Calculated properties

At the r2SCAN+rVV10 level, InAlO3 (space group R3m) (-1% biaxial strain in the (11-20) plane) shows a mean atomic volume of 10.7 Å³ per atom.
At the PET-OMat-S (machine-learned potential) level, W$_3$Mo$_4$ (space group R3m, rhombohedral) shows a lowest zone-center optical phonon frequency (negative if imaginary) of 30.07 cm-1.
According to GGA-PBEsol, LuTiSi (space group P4/nmm, tetragonal) has a density of states within about 0.2 eV of the Fermi energy of 0.888 states/eV per atom.
According to PBE+D3(BJ)+SOC, strontiofluorite (SrF$_2$) ((110) biaxial strain, ε = +1%) has an E$_{strain}$ of 1.363 meV/atom and a mean in-plane stress σ$_∥$ (positive = tensile) of 1.310 GPa.
At the GGA-PBE level, W$_2$Co$_2$CuAl$_3$ (space group Pmmm, orthorhombic) ((100) biaxial strain, ε = +1.5%) shows a unit cell dimension a of 3.560 Å, a lattice parameter b of 4.062 Å, a c of 7.501 Å, a ρ of 9.644 g cm⁻³, a mean nearest-neighbour distance of 2.562 Å and a shortest W–neighbor distance in the first coordination shell of 2.546 Å.
At the GGA-PBE level, AgNiCu2Al4 (space group Pmmm) (+1.5% biaxial strain in the (001) plane) shows a longest Ag bond length in the first coordination shell of 3.086 Å and a lattice strain perpendicular to the (001) planes of -2.046 %.
According to HSE06@PBE, Ga$_3$AlO$_6$ (space group R32, rhombohedral) (R32 ordering, 50% unlike pairs) has a theoretical band-gap energy of 5.04 eV. Experimentally, Al0.5Ga1.5O3 (alloy, monoclinic beta, C2/m) has a band gap of 5.15 eV (film, XPS energy loss onset).
At the GGA-PBE level, BVO$_4$ (space group Cmmm, orthorhombic) (remark: doubtful: the gap is so narrow that the bands may be crossed or inverted) shows a theoretical band-gap energy of 0.14 eV.
At the DFT-LDA level, Hg$_2$SSe (space group P3m1, trigonal) (+2.4% equibiaxial strain in (0001), other strain components zero) shows an E$_{strain}$ of 12.85 meV/atom and a mean in-plane stress σ$_∥$ (positive = tensile) of 3.075 GPa.
At the GGA-PBE level, ScLuGa2O6 (space group P-3m1) (on the lattice of ScLuAl2O6) shows a theoretical E$_g$ (direct) of 3.261 eV.
At the HSE06@PBE level, W4S3Se5 (space group Cm) shows a theoretical E$_g$ (direct) of 1.711 eV.
According to SevenNet-l3i5 (machine-learned potential), Cu2ZnSiO4 (space group P-3m1) (remark: without LO-TO splitting) has a highest optical phonon frequency at Γ of 743 cm-1.